- ordered Be2Zr0.5Ti0.5 (Immm, No. 71), (001) plane strained biaxially by +1%: DFT-PBEsol calculated band-gap energy 0.00 eV
- Zn2Ag2TeO6 (C2/m, No. 12): TPSSh calculated band-gap energy 1.46 eV
- Cu3Pt2 (R-3m, No. 166), (0001) plane strained biaxially by +1.2%: DFT-HSE06 calculated band-gap energy 0.00 eV
- ordered Cd0.6Hg0.4S (R3m, No. 160), uniaxial [0001] strain of -3%, laterally clamped: DFT-HSE06 calculated band-gap energy 1.18 eV
- CaHOI (P63mc, No. 186), 1.5 GPa: DFT-HSE06 calculated band-gap energy 4.49 eV
- Hf2Ge2SeS (P4mm): rev-vdW-DF2 calculated band-gap energy 0.00 eV
- InHg2CuTe4 (I-42m, No. 121): DFT-HSE06 calculated band-gap energy 0.42 eV
- NiSi (Pmmn, No. 59), sheared by +1.12% between the [001] and [010] axes: DFT-PBEsol calculated band-gap energy 0.00 eV; vs experiment: unstrained NiSi (Pnma): band gap 0 eV (metallic, no gap)
- PbTl2HgBr4 (C2/m, No. 12), (010) plane strained biaxially by -0.75%: LAK calculated band-gap energy 2.43 eV
- Al2VTi (P4/mmm, No. 123): r²SCAN+SOC calculated band-gap energy 0.00 eV
- Cu3SbS4 (P-43m, No. 215): DFT-HSE06 (remark: doubtful) calculated band-gap energy 0.38 eV; vs experiment: Cu3SbS4 (tetragonal famatinite, I-42m): band gap 0.9 eV (ceramic, 300 K, diffuse reflectance)
- KGaGeSe3S (P1): DFT-HSE06 calculated band-gap energy 3.22 eV
- Cd2ZnO3 (Cc, No. 9): DFT-r2SCAN calculated band-gap energy 0.22 eV
- CuPd2Ca2 (Immm, No. 71): DFT-r2SCAN calculated band-gap energy 0.00 eV
- Heusler MgNi2Sb: DFT-HSE06 calculated band-gap energy 0.00 eV
- InAg2ScO4 (P-3m1, No. 164): DFT-PBEsol calculated band-gap energy 0.78 eV